Ba2STe [#166] by rMS-RPBEl → theoretical band gap 2.05 eV
Si-III, [001] axis strained uniaxially by -1.5% by DFT-LDA → theoretical band gap 0.00 eV [experiment: unstrained Si (Ia-3): band gap 0.03 eV (far-infrared transmission)]
CuGeSb [#198] by BEEF-vdW → theoretical band gap 0.00 eV
HgO [#160], constrained to the CdO lattice by TASK → theoretical band gap 0.00 eV [experiment: unstrained HgO (montroydite, Pnma): band gap 1.9 eV]
Ti3Pd [#139] by optB88-vdW → theoretical band gap 0.00 eV
pyrite-type PdSe2, under biaxial strain of +1.5% in the (001) plane by optB86b-vdW → theoretical band gap 0.00 eV [experiment: PdSe2 (orthorhombic, Pbca): band gap 0.4 eV (polycrystal, thermal gap, p-type)]
Cs2PtF4Cl2 [#139] by MN12-SX → theoretical band gap 3.83 eV
Cu3Al5 [Fmm2], on the lattice of Ag3Al5 by HISS → theoretical band gap 0.00 eV
MgSnSe2 [#166] by DFT (PBEsol) → theoretical band gap 0.28 eV
YScIn2N4 [#166] by HSE06 hybrid DFT → theoretical band gap 3.11 eV
Rh2Ni2AsP [#99] by HSE06 hybrid DFT → theoretical band gap 0.00 eV
BeCdSn2SbAs3 [Cm] by DFT (PBEsol) → theoretical band gap 0.00 eV
Ca2Pt3Sb [R-3m] by HISS+SOC → theoretical band gap 0.00 eV
SrZn4S5 [#12] by HLE16 → theoretical band gap 2.24 eV
BaPt3Ga2 [#191] by DFT (PBEsol) → theoretical band gap 0.00 eV
RhGaS [Pmn21], +2% uniaxial strain along [010], other dimensions held by HISS → theoretical band gap 1.09 eV